crystal  symmetry  system  theory  remark  result  experimental value
sodium niobate  R3m, #160  -1.5% (0001) biaxial strain  r²SCAN  -  calculated smallest direct gap 3.812 eV  unstrained NaNbO3 (Pbcm): smallest direct gap 4.45 eV (295 K, spectroscopic ellipsometry)
CaCuP  P6₃/mmc, #194  +0.5% (0001) biaxial strain  SevenNet-0 (machine-learned potential)  -  energy relative to the unstrained cell 0.524 meV/atom; mean in-plane stress, positive in tension 0.896 GPa  -
Pb₂SeTe  P3m1, #156  -  HSE06@PBE  -  calculated band gap 1.47 eV  PbSe0.5Te0.5 (alloy, Fm-3m): band gap 0.3 eV (300 K, optical gap)
GeSi₅C₆  P3m1, #156  under 6 GPa pressure  GGA-PBE  -  hole mass (harmonic mean over directions) 0.615 m_e  -
hafnium germanate  P2₁/c, #14  -  GGA-PBE  -  density 7.798 g/cm³; mean distance to the nearest neighbour 1.943 Å; lattice constant a 5.560 Å; lattice constant b 4.683 Å; lattice constant c 5.555 Å; β of the conventional cell 111.9 °  -
TaV₃C₄  Pm3̄m, #221  -  r²SCAN  -  density of states within about 0.2 eV of the Fermi level 0.530 states/eV per atom; shear modulus (Hill average) 229.8 GPa; Young's modulus (Hill average) 556.1 GPa; elastic constant C11 684.0 GPa; elastic constant C12 137.5 GPa; elastic constant C44 204.7 GPa  -
nickel metavanadate  P1̄, #2  -  r²SCAN  doubtful: it includes the strain energy of another functional's geometry  formation energy -2.24 eV/atom  -
PaIr₃  Pm3̄m, #221  +1.2% (001) biaxial strain  PET-MAD-S 1.6 (machine-learned potential)  without LO-TO splitting  highest zone-center phonon 159 cm-1  -
In₂GaAlO₆  Cm, #8  +3% (001) biaxial strain  LDA  -  calculated smallest direct gap 1.811 eV  -
bismuth antimonide  R3m, #160  -  AM05  -  formation energy -0.01 eV/atom  -
hcp tantalum  P6₃/mmc, #194  -  EAM (force field)  doubtful: it relaxed to a cell whose proportions differ from the given one's by over 8%  volume 17.7 Å³/atom  Ta (P-421m): volume 18.34 Å³/atom (diffraction)
PbSc2HfO6  P4/mmm  -  GGA-PBE  -  formation energy -2.46 eV/atom  -
lanthanum aluminate  P3m1, #156  -  rSCAN  -  formation energy -3.05 eV/atom  LaAlO3 (perovskite, R-3c): formation enthalpy -1801.6 kJ/mol (298 K)
delta-WN  P-6m2  +1.5% biaxial strain in the (0001) plane  GGA-PBEsol  -  lowest optical phonon at the zone centre (negative if imaginary) 458.8 cm⁻¹  -
titanium nitride  P6₃/mmc, #194  -  vdW-DF-C09  -  density of states within about 0.2 eV of the Fermi level 0.360 states/eV per atom  -
Ta₂Nb₄S₁₅  Cm, #8  -  GGA-PBEsol  -  calculated smallest direct gap 0.504 eV  -
NbTa₂  P3̄m1, #164  -  r²SCAN  -  density of states within about 0.2 eV of the Fermi level 1.232 states/eV per atom  -
1T-hafnium disulfide  P3̄m1, #164  -  r²SCAN  -  calculated smallest direct gap 2.140 eV  -
GaSe  -  sheet  SCAN  -  ionization potential 6.03 eV  -
Mn₆ZnGeC₂  P4/mmm, #123  [001] axis strained uniaxially by +0.5%  GGA-PBE  -  magnetic moment 0.77 μB/atom  -
SrFePbBi  I4/mmm, #139  -  GGA-PBE  -  density of states within about 0.2 eV of the Fermi level 1.059 states/eV per atom; largest spin moment on one atom 2.337 μB  -
YScGa₂N₄  R3̄m, #166  -  PET-OMAD-S+D3(BJ) (machine-learned potential)  -  lowest optical phonon at the zone centre (negative if imaginary) 86.82 cm⁻¹  -
beta-silver bismuth selenide  -  -  vdW-DF-cx  -  volume 24.6 Å³/atom  volume 24.77 Å³/atom (diffraction)
Co₂PdNi₂  R3̄m, #166  -  SevenNet-l3i5 (machine-learned potential)  -  elastic constant C44 69.54 GPa; Poisson's ratio (Hill average) 0.314; longitudinal speed of sound in a polycrystal 5.572 km/s; transverse speed of sound in a polycrystal 2.901 km/s; elastic Debye temperature 424.4 K  -